MoPZr (P-62m), -0.8% (0001) biaxial strain / optB88-vdW (remark: doubtful: it includes the strain energy of another functional's geometry) / energy relative to the unstrained cell 12.42 meV/atom
α-cristobalite germania (P41212) / DFT (PBE) / volume 15.8 Å³/atom; vs lab value: GeO2 (P42/mnm): volume = 9.22 Å³/atom (diffraction)
rhodium aluminide (P63/mmc) / DFT-LDA / density of states within about 0.2 eV of the Fermi level 0.598 states/eV per atom
ordered TiGa0.5Al0.5 (Cmmm) / DFT (PBEsol) / density of states within about 0.2 eV of the Fermi level 0.831 states/eV per atom / mean Fermi velocity 3.278 10⁵ m/s / shear modulus (Hill average) 72.08 GPa / Young's modulus (Hill average) 181.7 GPa / Poisson's ratio (Hill average) 0.260 / longitudinal speed of sound in a polycrystal 6.568 km/s
Ga4SSe2Te, 2D form / DFT-LDA / mean distance to the nearest neighbour 2.416 Å / height between the outermost atoms 4.963 Å / lattice constant a 3.756 Å / lattice constant b 6.467 Å / mean distance from the Ga site to its 4 nearest neighbours 2.451 Å
rhombohedral perovskite LAO / DFT (PBE) / computed smallest direct gap 4.021 eV; vs lab value: band gap = 5.6 eV (single crystal, optical measurement)
Ga3P5Sb2 (Cm), at the lattice parameters of Ga3Al2P5 / HSE03 (remark: doubtful: a control may not isolate what it is meant to, or may not be quite as described) / computed band gap 0.00 eV
AuCuSn2 (Pnnm) / DFT (PBE) / longest distance from Au to its first shell of neighbours 2.868 Å
Mn2OTe (P3m1) / r2SCAN meta-GGA / density of states within about 0.2 eV of the Fermi level 0.456 states/eV per atom / mean Fermi velocity 3.493 10⁵ m/s / spin polarisation near the Fermi level -35.18 % / largest spin moment on one atom 4.354 μB
forsterite (magnesium orthosilicate), under 1.5 GPa / r2SCAN meta-GGA / computed band gap 5.65 eV; vs lab value: Mg2SiO4 (forsterite, Pnma) at ambient pressure: band gap = 8.7 eV (300 K, normal-incidence specular reflectance)
nickel (Fm-3m) / AM05 / elastic Debye temperature 516.5 K; vs lab value: Debye temperature = 440 K (calorimetric)
GeSiC2 (P-6m2), -1% uniaxial strain along [0001] / vdW-DF-cx / computed smallest direct gap 1.361 eV
Al2BiO6Ti (R3) / CHGNet 0.3.0 (machine-learned potential) / elastic constant C44 44.79 GPa / Poisson's ratio (Hill average) 0.315 / longitudinal speed of sound in a polycrystal 5.109 km/s / transverse speed of sound in a polycrystal 2.657 km/s / elastic Debye temperature 402.5 K
molybdenum mononitride (P63/mmc), +0.8% (10-10) biaxial strain / DFT (PBE) / computed band gap 0.00 eV; vs lab value: unstrained MoN (phase not stated): band gap = 0 eV (a metal, no gap)
NiAs-type CuSn, +1% uniaxial deformation along [0001] / PET-MAD-S 1.6 (machine-learned potential) / lowest optical phonon at the zone centre (negative if imaginary) 99.27 cm⁻¹
AsBiHgSn (R3m) / DFT-LDA / density of states within about 0.2 eV of the Fermi level 0.382 states/eV per atom / mean Fermi velocity 4.868 10⁵ m/s